Computed values

formula; space group; case; functional; remark; mean atomic volume [Å^3/atom]; observed
inverse perovskite GeOSr3; Pnma; pressure: 6 GPa; DFT (PBEsol); -; 23; GeOSr3 (Pnma) at ambient pressure: volume = 25.73 Å³/atom (diffraction)
rhombohedral Bi2Se6Sr3; R-3m; +2.4% uniaxial deformation along [1-100]; rev-vdW-DF2; -; 30; -
tetragonal Co2NiPd; P4/nmm; -; PET-OMat-S (machine-learned potential); -; 12; -
tetragonal Ir3PdSc2Si4; P-4m2; -; HSEsol; -; 15; -
monoclinic IrRh8RuV2; C2/m; -; r2SCAN meta-GGA; -; 14; -
hexagonal Cl2CsHgNO3; P6_3/mmc; -; SG4; doubtful: it relaxed to a cell whose proportions differ from the given one's by over 8%; 23; -
Ca2Ta2O7; Fd-3m; -1.6% uniaxial strain along [111]; HSE06 hybrid DFT; -; 13; unstrained Ca2Ta2O7 (Fd-3m): volume = 12.67 Å³/atom (diffraction)
La4Zn4Al3In; Pm; -; HSE06 hybrid DFT; -; 24; -